Simulation summary

PBEsol gives trigonal AlInN<sub>2</sub> (space group No. 156) a C44 of 62.07 GPa. SevenNet-l3i5+D3(BJ) (machine-learned potential) predicts that a 2D sheet of rhombohedral MoSTe (space group No. 160) (1 monolayer) has a cleavage energy of 0.57 J m-2. rVV10 predicts that a sheet of HfTiS2Se2 (space group P2/m) (1 layer) has a valence band maximum below the vacuum level of 5.67 eV. PBEsol predicts that B substituting for C (site 3 of 5) in Si6C5Ge (space group P1) (1 in 10) has an average DOS within approximately ±0.4 eV of the Fermi level of 0.049 states/eV per atom. MACE-MPA-0 (machine-learned potential) gives monoclinic Sb<sub>4</sub>Se<sub>3</sub>Te<sub>3</sub> (space group No. 12) a V/N of 31.9 Å³ per atom. HSE06 predicts that tetragonal HfO<sub>8</sub>Si<sub>2</sub>Th(100) (space group No. 119) (film thickness 10.3 Å) has a computed minimum direct energy gap of 5.970 eV. PBEsol predicts that NaCl-type SbTh has a V/N of 31.2 Å³ per atom. In the lab, it shows a volume of 31.52 Å³/atom (diffraction). PBEsol predicts that Ge5SiC2 (space group P3m1) has a lattice parameter a of 3.580 angstrom and a lattice constant c of 12.05 angstrom. PBEsol predicts that a (100) film of CoCu4 (about 7 Å thick ({211} on the underlying cubic axes)) has a lattice parameter a of 2.472 angstrom, a unit-cell parameter b of 6.163 angstrom, an avg. NN distance r<sub>NN</sub> of 2.456 angstrom and a thickness between the outermost atoms of 6.384 angstrom. PBEsol gives K2BiSbO6 (space group R3) (remark: doubtful) a directionally averaged hole effective mass (harmonic mean) of 5.543 m_0. Stillinger-Weber (force field) gives Zn4TeSe3 (space group P-43m) a K<sub>0</sub> of 72 GPa. r2SCAN predicts that a neutral Sc vacancy (site 2 of 3) in Sc7AlN8 (space group Cmmm) (32-atom cell, from the pure elements) (remark: doubtful: it includes the strain energy of another functional's geometry) has an E<sub>form</sub> of 9.86 eV.